Simulation summary

When a neutral vacant N site (site 1 of 2) in orthorhombic Hf4CN3 (Cmmm, no. 65) (supercell of 32 atoms) is calculated with r²SCAN, the avg. 1NN radial relaxation around the defect (+ outward, − inward) is 0.023 Å and the displacement d_max of the most displaced host atom is 0.028 Å. When rhombohedral InScGa2O6 (R3, no. 146) is calculated with GGA-PBE (remark: doubtful: it includes the strain energy of another functional's geometry), the energy relative to the composition-weighted average of InGa3O6 and InSc3O6 in their R3 forms is 8.055 meV/atom. When a neutral Cu interstitial defect in gray tin (Sn) (32-atom host supercell, chemical potentials taken from the elemental phases) is calculated with PBE+D3(BJ) (remark: doubtful), the defect formation enthalpy ΔHf is 1.50 eV. Measurements on bulk Na2PdC2 (P-3m1) find a smallest direct gap of 2.09 eV (powder, diffuse reflectance). When trigonal Na2PdC2(11-20) (P-3m1, no. 164) (6.7 Å thick film) is calculated with HSE06@PBE, the calculated band gap is 1.58 eV. When a neutral P-on-As antisite in Ga3PAsSb (P3m1) (24-atom cell) is calculated with GGA-PBEsol, the calculated highest occupied to lowest unoccupied eigenvalue gap is 0.000 eV. We ran GGA-PBEsol on orthorhombic PtNiSi2(010) (Pmc2_1, no. 26) (17.3 Å thick film) and found that its E_vac − EF is 4.77 eV. We ran HSE06@PBE on a C-for-N substitution (site 5 of 8) in monoclinic ordered Ge0.5Si2.5N4 (Pm, no. 6) (on 1 of 16 sublattice sites) and found that its calculated widest DOS gap near the Fermi level EF is 3.082 eV, its calculated highest occupied to lowest unoccupied eigenvalue gap is 2.016 eV, its total spin magnetic moment of the cell is 1 μB and its maximum spin magnetic moment on a single atom is 0.224 μB. When the (110) surface of ZrTiO4 (C2/m) (3.7 Å film) is calculated with GGA-PBEsol, the valence band maximum below the vacuum level is 7.38 eV. When cubic ordered Sn0.125Si0.375Ge0.5 (P-43m, no. 215) is calculated with PET-OMat-S (machine-learned potential), the incompressibility is 63 GPa. We ran GGA-PBEsol on orthorhombic ordered InTe0.5S0.5 (Pmn2_1, no. 31) (remark: doubtful: the k-points may have missed a band edge, or a crossing of bands) and found that its calculated band gap is 0.46 eV. We ran GGA-PBEsol on tetragonal LaNiBN (P4/nmm, no. 129) and found that its density of states within about 0.2 eV of the Fermi energy is 0.398 states/eV per atom. We ran GGA-PBEsol on tetragonal ordered Ta0.5Nb0.5Te4(100) (P422, no. 89) (13.0 Å thick film) and found that its mean nearest-neighbor separation is 2.865 Å, its film thickness (nucleus to nucleus) is 10.71 Å and its minimum interatomic distance is 2.841 Å. When rhombohedral MnSnO3 (R3c, no. 161) is calculated with GGA-PBEsol (remark: not the ground state; doubtful: the average over energy may be far from the value at the Fermi level itself, and can even change the other way), the density of states within about 0.4 eV of the Fermi energy is 0.124 states/eV per atom and the DOS spin polarization near EF is 71.44 %. Experiment gives SrTiO3 (Pm-3m) an electronic permittivity of 6.1 (refractive index squared) and a refractive index of 2.49. We ran GGA-PBE on tetragonal SrTiO3 (I4/mcm) and found that its average electronic part of the relative permittivity is 6.303 and its zero-frequency electronic refractive index (directional average) is 2.510. When rhombohedral ordered PbS0.5Se0.5(11-20) (R-3m, no. 166) (4.3 Å thick film) is calculated with GGA-PBE, the surface energy γ is 0.17 J/m2. When a Pb-for-Al substitution (site 2 of 3) in rhombohedral Ga2Al5 (R-3m, no. 166) (x_Pb = 20%) is calculated with GGA-PBEsol, the density of states within about 0.4 eV of the Fermi energy is 0.429 states/eV per atom. When thortveitite-type Y2Si2O7(110) (16.3 Å thick film) is calculated with HSE06@PBE, the valence band maximum below the vacuum level is 7.64 eV. We ran HSE06@PBE on orthorhombic Li4C2P3N (Amm2, no. 38) and found that its calculated band gap is 0.96 eV. When P substituting for C in zinc-blende GeC (F-43m) (1 in 16) is calculated with HSE (remark: doubtful), the total spin magnetic moment of the cell is 0.250 μB and the maximum spin magnetic moment on a single atom is 0.010 μB. We ran vdW-DF-C09 on a Sn-for-Ga substitution in tetragonal Ga2S2Te (I4_1md, no. 109) (on 1 of 12 sublattice sites) and found that its total spin magnetic moment of the cell is 0.990 μB and its maximum spin magnetic moment on a single atom is 0.355 μB. We ran r²SCAN+D3(BJ) on a neutral vacant S site (site 4 of 4) in monoclinic ordered W0.75Mo0.25STe (Pm, no. 6) (supercell of 24 atoms) and found that its avg. 1NN radial relaxation around the defect (+ outward, − inward) is -0.009 Å and its displacement d_max of the most displaced host atom is 0.088 Å. When tetragonal RuRh2CoAl4 (P4mm, no. 99) is calculated with r²SCAN, the density of states within about 0.2 eV of the Fermi energy is 0.265 states/eV per atom. As measured, MgGeN2 (Pna21) has a band gap of 4.28 eV (film, optical transmittance). When rhombohedral MgGeN2 (R-3m, no. 166) is calculated with revPBE, the calculated widest DOS gap near the Fermi level EF is 2.374 eV and the calculated highest occupied to lowest unoccupied eigenvalue gap is 2.374 eV. When the (001) surface of Nb2HfO6 (P42/mnm) (4.5 Å film) is calculated with SevenNet-0 (machine-learned potential), the surface energy γ is 1.36 J/m2.